Task: estimate the PBEsol result for CsIrSe2 (P63/mmc).
Answer: theoretical min. direct gap 1.062 eV

In experiments on AlPt (P213), the band gap is 0 eV (a metal, no gap).
Q: What does HSEsol give for AlPt (P4/mmm)?
A: The theoretical band gap is 0.0 eV.

Task: estimate the LDA result for Ca2PtN2 (I4/mmm).
Answer: electronic density of states near the Fermi level (within about 0.2 eV) 0.746 states/eV per atom

Q: What does LDA give for Mg7Se6Te (R3m)?
A: The me* is 0.17 m_e.

As measured, Al (Fm-3m) has a volume of 16.41 Å³/atom (diffraction).
Q: What does r2SCAN give for body-centered cubic aluminium?
A: The mean atomic volume is 16 Å³ per atom.

Task: estimate the PBEsol result for Co6CuRuAl4 (I4mm).
Answer: electronic density of states near the Fermi level (within about 0.4 eV) 0.967 states/eV per atom, spin polarisation of the electronic states near the Fermi level -41.24 %, arithmetic mean of the Voigt and Reuss shear moduli 81.94 GPa, Young's modulus (Voigt–Reuss–Hill average) 214.7 GPa, ω_max(Γ) of the simulation cell 400.1 cm-1 and largest local magnetic moment (spin contribution) 1.339 μ_B

Experimentally, CdSnO3 (Pnma) has an optical gap of 3.0 eV (at an unstated temperature).
Task: estimate the WC result for cadmium metastannate (P21/m).
Answer: theoretical min. direct gap 0.878 eV

Q: What does SevenNet-l3i5 (machine-learned potential) give for WCo4Al3 (I4/mmm)?
A: The bulk modulus is 201 GPa.

Task: estimate the MACE-MPA-0 (machine-learned potential) result for ZnTaF6 (P312).
Answer: single-crystal elastic constant C44 5.99 GPa, Hill-averaged Poisson ratio 0.299, vL (polycrystal) 2.484 km s⁻¹, speed of sound (shear waves, polycrystal) 1.329 km s⁻¹ and θD from elastic constants 181.0 K

Q: What does HSE03 give for LaBiScAlO6 (R3)?
A: The me* is 0.45 m_e.

Task: estimate the HSE06 result for KNaZnTe2 (I-4m2).
Answer: theoretical band gap 1.9 eV

Q: What does r2SCAN+D4 give for KAlSeTe (I212121) (on the lattice of AgAlSeTe)?
A: The theoretical band gap is 2.5 eV.